Relaxed structures from a DFT study of Ir on Y's site in YOF (R-3m)

They can include metastable forms and reference structures, such as a clean host or a free molecule. Learned potentials proposed many of the starting structures, and made any amorphous part.

A periodic cell (F22IrO22Y21, charge -2), relaxed in DD-RSH-CAM with forces of up to 0.14 eV/Å left:
66
Lattice="7.5924 -6.5752 0 -7.5924 -2.1917 6.2998 -1.8981 -7.6711 -6.2998" pbc="T T T"
F 0.077 -8.745 -5.608
Y 3.774 -13.133 -4.481
Y -1.872 -9.865 -4.535
Y 1.904 -9.846 -4.528
O 0.053 -11.015 -4.025
O 3.838 -10.899 -4.013
O -1.911 -7.681 -4.047
O 1.972 -7.667 -4.023
O -4.089 -6.408 -2.374
O -0.015 -13.168 -2.308
O -1.942 -10.049 -2.313
O 1.957 -9.883 -2.278
O 5.708 -9.797 -2.313
Ir -0.994 -8.217 -2.326
O 0.108 -6.468 -2.289
Y 0.027 -10.972 -1.778
Y 1.902 -7.683 -1.783
Y 3.817 -10.974 -1.734
Y -3.85 -10.922 -1.742
Y -5.687 -7.663 -1.737
Y 5.663 -7.635 -1.744
Y -0.069 -4.365 -1.721
F -5.748 -12.089 -0.708
F -1.89 -12.131 -0.684
F -7.628 -8.81 -0.698
F 3.836 -8.721 -0.686
F 0.004 -2.091 -0.683
F 1.769 -12.054 -0.608
F -4.008 -8.801 -0.605
F 0.004 -8.847 -0.591
F 1.94 -5.467 -0.633
F -1.954 -5.198 -0.581
F -3.798 -10.984 0.626
F -1.924 -14.334 0.698
F -0.058 -10.965 0.72
F -5.789 -7.659 0.721
F 1.869 -7.663 0.685
F 5.706 -7.615 0.697
F -3.92 -4.312 0.704
F 0.014 -4.32 0.695
F 3.867 -4.349 0.7
F -1.95 -7.616 0.924
Y -1.912 -12.036 1.733
Y 3.76 -8.766 1.733
Y -3.796 -8.715 1.691
Y -1.938 -5.463 1.723
Y 1.904 -5.496 1.74
Y -7.583 -8.796 1.767
Y -0.069 -8.729 1.755
Y -5.773 -5.462 1.76
O -1.939 -9.857 2.294
O 1.831 -9.849 2.32
O -7.648 -6.569 2.302
O 3.753 -6.617 2.26
O -3.878 -6.515 2.309
O -0.004 -6.535 2.308
O -1.943 -3.266 2.274
O -3.812 -8.733 3.989
O -0.043 -8.738 3.985
O -5.757 -5.471 4.028
O -1.934 -5.461 3.989
O -3.844 -2.207 3.972
Y -3.83 -6.557 4.554
Y -0.028 -6.551 4.557
Y -5.733 -3.27 4.55
F -1.923 -7.662 5.531
